Compound	Symmetry	Case	Method	Remark	Result	lab value
calcite-type InBO3	-	(0001) plane strained biaxially by -1.5%, remaining dimensions unchanged	DFT-PBEsol	-	mean nearest-neighbor separation 1.529 Å; shortest B nearest-neighbour distance 1.375 Å; longest center-to-vertex distance in the B coordination polyhedron 1.375 Å	-
SbFeNi2O6	P21/c	-	PBE+U	-	net magnetic moment μ 0.10 μB per atom	-
monoclinic NiPd2PtSi4	Pm, no. 6	-	DFT-r2SCAN	-	formation energy per atom -0.53 eV atom⁻¹	-
tetragonal Al3IrRu4Ti2	P4mm, no. 99	(001) plane strained biaxially by -2.4%, remaining dimensions unchanged	DFT-PBEsol	doubtful	energy difference ΔE with respect to the unstrained lattice 29.36 meV/atom	-
trigonal Si2CGe	P3m1, no. 156	biaxial ε∥ = -1%, (0001) plane	DFT-PBEsol	-	DOS within ~0.4 eV of EF 0.228 states/eV per atom; energy difference ΔE with respect to the unstrained lattice 2.029 meV/atom; average of the two in-plane principal stresses (tension taken as positive) -1.094 GPa	-
kalsilite (AlKSiO4)	P63, no. 173	-	WC	-	electron band mass 0.49 mₑ	-
orthorhombic MnY3B7	Cmcm, no. 63	-	DFT-PBEsol	-	density ρ 5.376 g/cm^3; mean nearest-neighbor separation 2.039 Å; a-axis length 3.398 Å; lattice constant b 15.63 Å; c-axis lattice parameter 9.241 Å; mean Mn-site bond distance (CN = 10) 2.258 Å	-
rhombohedral Hg2AsF	R3m, no. 160	-	DFT-PBEsol	-	density ρ 8.450 g/cm^3; mean nearest-neighbor separation 2.495 Å; a-axis length 4.399 Å; c-axis lattice parameter 17.42 Å; mean F-site bond distance (CN = 4) 2.561 Å	-
orthorhombic Ni2CoFe	Pmm2, no. 25	-	MACE-MPA-0 (machine-learned potential)	without LO-TO splitting	ω_max(Γ) 255 1/cm	-
rhombohedral Co3FeGeSi3	R3, no. 146	-	PET-OMat-S (machine-learned potential)	-	lowest zone-centre optic mode frequency (negative when imaginary) 167.4 1/cm	-
Mo	Im-3m	-	r2SCAN+D3(BJ)	-	bulk modulus 281 GPa	bulk modulus 273 GPa (bcc)
hexagonal MnSe	P63/mmc, no. 194	-	DFT-r2SCAN	-	lowest zone-centre optic mode frequency (negative when imaginary) 94.37 1/cm	-
klockmannite CuSe	-	-	DFT (LDA)	-	cell volume per atom 18.8 Å3/atom	volume 19.31 Å³/atom (diffraction)
zinc-blende ZnSe	F-43m	-	MACE-MPA-0 (machine-learned potential)	-	cell volume per atom 23.7 Å3/atom	volume 22.76 Å³/atom (diffraction)
monoclinic Ni7PtSi8	Cm, no. 8	uniaxial strain ∥ [010]: +1.5%	DFT-PBE	-	longest center-to-vertex distance in the Pt coordination polyhedron 2.763 Å; strain averaged over the two transverse directions -0.569 %	-
rhombohedral In2Ni3S2	R-3m, no. 166	uniaxial strain ∥ [0001]: +1.5%	PET-MAD-S 1.6 (machine-learned potential)	-	cell volume per atom 16.3 Å3/atom	-
monoclinic AlGa3B2N6	Cm, no. 8	external pressure of 4 GPa	HSE06@PBE	-	theoretical E_gap 4.31 eV	-
ScGe2TaO6	Fm-3m	-	DFT-PBEsol	doubtful	hole effective mass (harmonic mean over directions) 1.556 mₑ	-
ZnO	F-43m	-3% biaxial strain in the (110) plane	WC	-	theoretical E_gap 0.59 eV	unstrained ZnO (zinc blende, F-43m): band gap 3.27 eV
orthorhombic SiGe	Pmma, no. 51	biaxial ε∥ = -2.4%, (100) plane	MACE-MPA-0 (machine-learned potential)	-	energy difference ΔE with respect to the unstrained lattice 13.42 meV/atom; average of the two in-plane principal stresses (tension taken as positive) -4.239 GPa	-
cubic GaPtCuMn	F-43m, no. 216	-	DFT-PBE	-	cell volume per atom 14.2 Å3/atom	-
tetragonal MoW2	I4/mmm, no. 139	-	EAM (force field)	-	cell volume per atom 15.9 Å3/atom	-
orthorhombic AgW	Pmma, no. 51	-	WC	-	DOS within ~0.2 eV of EF 0.719 states/eV per atom; mean magnitude of the group velocity on the Fermi surface 4.326 10⁵ m/s	-
cubic AgTi3	Pm-3m, no. 221	-	DFT-PBEsol	-	cell volume per atom 16.4 Å3/atom	AgTi3 (P4/mmm): volume 17.31 Å³/atom (diffraction)